First-principles data

With HSE06 hybrid DFT, we obtain for Sc₃Pd₂Mg₃Si [P6̄2m, hexagonal] a calculated band gap of 0.00 eV.
With TPSS, we obtain for SrB2C2 [I4/mcm] a calculated band gap of 0.40 eV.
With r2SCAN meta-GGA, we obtain for MgCd2ZnSe4 [P3m1] a density of 4.906 g/cm³, a mean distance to the nearest neighbour of 2.559 Å, a lattice constant a of 4.217 Å, a lattice constant c of 13.85 Å and a mean distance from the Se site to its 4 nearest neighbours of 2.589 Å.
With r2SCAN meta-GGA, we obtain for PbHgS₂ [P3m1, trigonal] a calculated smallest direct gap of 0.796 eV.
With PET-OMat-S (machine-learned potential), we obtain for Ca2GeO4 [Fddd] (remark: without LO-TO splitting) a highest zone-center phonon frequency of 713 cm⁻¹.
With r2SCAN meta-GGA, we obtain for TaSiP₂ [Amm2, orthorhombic] a formation energy of -0.33 eV per atom.
With r2SCAN meta-GGA, we obtain for TaNbSiC₃ [P3m1, trigonal] (remark: without LO-TO splitting) a highest zone-center phonon frequency of 731 cm⁻¹.
Experimentally, HfGeTe (P4/nmm) has a density of 9.88 g/cm³ (tetragonal, X-ray density) and a = 3.87, c = 8.5 Å (diffraction). Calculations on HfGeTe [P4/nmm] with DFT (PBEsol) yield a density of 10.11 g/cm³, a mean distance to the nearest neighbour of 2.828 Å, a lattice constant a of 3.838 Å, a lattice constant c of 8.444 Å and a mean distance from the Hf site to its 9 nearest neighbours of 2.915 Å.
With mTASK, we obtain for Cs₂TlInCl₄ [P2/m, monoclinic] a mean electron effective mass of 0.80 electron masses.
Calculations on Mg₄CuAg₂ [R3̄m, rhombohedral] with r2SCAN meta-GGA yield a volume of 19.0 Å³ per atom.
Calculations on ZrAlZn [I4mm, tetragonal] with r²SCAN+SOC yield a calculated band gap of 0.00 eV.
Calculations on Nb₂WCN₂ [Amm2, orthorhombic] (sheared by +1.5% between the [010] and [001] axes) with PET-OMat-S (machine-learned potential) yield a lowest optical phonon at the zone centre (negative if imaginary) of 153.4 cm⁻¹.